formula; space group; system; method; calculated energy band gap [eV]; measured
InBSb2; P-4m2; -; DFT-PBEsol; 0.0; -
TaNiSi; P-6m2; -; DFT-HSE06; 0.0; -
D03-ordered triiron aluminide; -; -; TASK; 0.0; band gap 0 eV (metallic, no gap)
ordered Sn0.5Si0.5PbO4; C2/m; at the lattice parameters of SnGe2SiO8; DFT-HSE06; 3.3; -
MoO3; P4/ncc; -; DFT-r2SCAN; 0.9; MoO3 (Pnma): band gap 2.8 eV (powder, diffuse reflectance)
ZrTiPd; P4/nmm; +0.8% biaxial strain in the (001) plane; DFT-PBEsol; 0.0; -
Ir4Se3SF4; R3m; -; rVV10; 0.9; -
NiCu3Ag2; P-3m1; +1% axial strain in the [0001] direction; DFT-HSE06; 0.0; -
Cd2Au3Si; R-3m; -; DFT (LDA); 0.0; -
TiVBr6; P-31m; -; HISS; 1.8; -
NiSi2; Fm-3m; +2.4% biaxial strain in the (111) plane; DFT-HSE06; 0.0; -
SnO; P63mc; -; rev-vdW-DF2; 1.1; SnO (P4/nmm): band gap 0.7 eV
rock-salt cadmium(II) sulfide; Fm-3m; +4.5% [001] uniaxial strain, lateral dimensions fixed; DFT-PBEsol; 0.0; unstrained CdS (phase not stated): band gap 2.4 eV (direct, bulk)
Al2PSb; P-4m2; +1% biaxial strain in the (110) plane; B3LYP; 1.9; -
B4N2PAs; R3m; -1% axial strain in the [0001] direction; optB88-vdW; 0.2; -
ordered Ba0.5Sr0.5AgSb0.25As0.75; Cm; -; DFT-HSE06; 0.4; -
C5H3ClN2O2; P1; under 6 GPa pressure; optB88-vdW; 1.9; -
SrPd2Al; Pmmn; -; HSE12s+SOC; 0.0; -
SrCa2Ga4; Immm; +1.2% (001) biaxial strain; DFT-r2SCAN; 0.0; -
ordered InAl0.5Ga0.5BAs3; P1; -; M06-SX; 1.0; -
ordered In0.4Al0.2Ga0.4P0.8As0.2; Cm; -; DFT-HSE06; 1.9; -
In3NPAs; Imm2; -; DFT-r2SCAN; 0.0; -
Ag2SrGeCl6; R3; -; DD-r²SCANH; 5.6; -
TaTiGe; I4/mmm; -; DFT-HSE06; 0.0; -